First-principles data

With MACE-MPA-0 (machine-learned potential), we obtain for the nickel cobalt gallium oxide Ni2CoGaO6 in R3 a mean atomic volume of 10 Å3/atom.

Calculations on intermetallic Cr3Sn in Pm-3n with r²SCAN yield a mean atomic volume of 13 Å3/atom.

With SCAN, we obtain for Ga6AsSb5 in Pmm2 (remark: doubtful: it includes the strain energy of another functional's geometry) an E_f of -0.2 eV per atom.

Calculations on scheelite lutetium orthovanadate with HSE yield an absorption edge at α = 10 μm⁻¹ of 4.645 eV, a power reflection coefficient at 589 nm of 15.13 %, a n at 589 nm of 2.273, an imaginary refractive index (589 nm) of 0.000, a n at 193 nm of 2.292 and an imaginary refractive index (193 nm) of 1.098.

Calculations on PdPt2Sb2 in R-3m (-1% uniaxial strain along [11-20]) with SevenNet-0 (machine-learned potential) yield a mean atomic volume of 20 Å3/atom.

Calculations on the calcium aluminum phosphide Ca3Al2P4 in C2/c with PET-OMat-S (machine-learned potential) yield a mean atomic volume of 22 Å3/atom.

Calculations on C8H20Cl4Se2Sn in P2_1/c (under 2 GPa pressure) with DD-RSH-CAM yield a calculated lowest direct band-gap energy E_dir of 5.295 eV.

With HSE, we obtain for the vanadium chromium indium boride VCr2InB4 in Pmmm a Debye characteristic temperature from elastic data of 643.0 K.

With optB88-vdW, we obtain for Cs2AgAuCl6 in I4/mmm (+2.4% uniaxial strain along [001]) an average electron effective mass of 0.32 m₀.

Calculations on Ne in Fm-3m with vdW-DF3-opt2 yield a mean atomic volume of 19 Å3/atom.

Calculations on In5GaN2As4 in Cm (-3% biaxial strain in the (010) plane, other dimensions held) with r²SCAN yield a strain energy per atom of 23.16 meV/atom and an average in-plane stress (tensile positive) of -5.646 GPa.

Calculations on hafnium germanate (HfGeO4) in Cm with LAK yield a mean atomic volume of 13 Å3/atom. Measurements on HfGeO4 (I41/a) find a volume of 10.34 Å³/atom (diffraction).

With r²SCAN, we obtain for antimony(III) telluride (Sb2Te3) in R-3c (under uniaxial strain of +2% in the [1-100] direction, other dimensions fixed) a mean nearest-neighbour distance of 2.961 angstrom and a largest Sb–ligand distance in the first coordination shell of 3.281 angstrom.

Calculations on ZrMoCN in R3m with r²SCAN yield a mean atomic volume of 11 Å3/atom.

Calculations on CuPN2 in I-42d (-2.4% biaxial strain in the (001) plane) with GGA-PBEsol yield a median ħω of optical transitions of 7.071 eV, a strain energy per atom of 11.52 meV/atom and an average in-plane stress (tensile positive) of -7.706 GPa.

Calculations on GaB3N3P in Amm2 with vdW-DF3-opt2 yield a mean atomic volume of 13 Å3/atom.

Calculations on Nb2Os3Sn2 in R3m with r²SCAN (remark: doubtful: the gap is so narrow that the bands may be inverted) yield a hole effective mass mh* harmonically averaged over directions of 0.459 m₀.

With B1WC, we obtain for the cesium rubidium osmium oxide CsRbOsO4 in I-4 (I-4 ordering, 100% unlike pairs) a calculated energy gap of 2.5 eV.

Calculations on intermetallic Hf3Cu in P4/mmm with GGA-PBEsol yield an aggregate shear-wave velocity VS of 2.013 km s⁻¹ and a Debye characteristic temperature from elastic data of 251.8 K.

Calculations on ZrCo2Ge3 in I4/mmm (-3% biaxial strain in the (001) plane, other dimensions held) with PET-OMat-S (machine-learned potential) yield a strain energy per atom of 26.61 meV/atom and an average in-plane stress (tensile positive) of -9.856 GPa.

Calculations on the gold tin bismuth antimonide Au4Sn2BiSb in F222 with r²SCAN yield a density of states within about 0.4 eV of the Fermi energy of 0.432 states/eV per atom.

With N12, we obtain for V2CAs2 in R-3m (biaxially strained by -0.75% in the (0001) plane) (remark: doubtful: the average over energy may be far from the value at the Fermi level itself, and can even change the other way) a density of states within about 0.2 eV of the Fermi energy of 0.727 states/eV per atom.

With HSE, we obtain for UNi2Al3 in P6/mmm (remark: not the ground state) a calculated energy gap of 0.0 eV. When it is measured, the band gap is 0 eV (a metal, no gap).

With r²SCAN, we obtain for the hafnium tantalum germanide HfTaGe in P4/nmm (under 7.5 GPa pressure) a relative volume change of -3.941 %.

With N12, we obtain for Ti3WC2N2 in R-3m a calculated energy gap of 0.0 eV.

Calculations on CuMnGaS3 in P1 (spins parallel) with r²SCAN yield a largest local spin magnetic moment μ_spin of 4.245 Bohr magnetons.

Calculations on yttrium pyrosilicate (Y2Si2O7) in P2_1/m (biaxially strained by -2% in the (001) plane) with r²SCAN yield a calculated energy gap of 6.0 eV.

With HSE, we obtain for ordered Mg0.5Hg0.5S0.25Se0.75 in R3m (uniaxially strained by +0.75% along [1-100]) an avg. transverse strain εT of -0.253 %.

Calculations on the potassium plutonium chloride K2PuCl6 in P-3m1 with GGA-PBEsol (remark: without LO-TO splitting) yield a highest-frequency Γ mode without LO–TO splitting of 299 cm^-1.

Calculations on intermetallic Fe3SnCd2 in P4/mmm (cell parameters taken from Fe3GaCd2) with HSE yield a calculated energy gap of 0.0 eV.

Calculations on the ruthenium palladium iridium silicide RuPd3Ir2Si3 in Cm with r²SCAN+SOC yield a density of states within about 0.4 eV of the Fermi energy of 0.629 states/eV per atom and an energy relative to the Amm2 ordering of 1.497 meV/atom.

Calculations on C6H14Se5 in C2 (under 3 GPa pressure) with DFT-LDA yield an average electron effective mass of 0.88 m₀.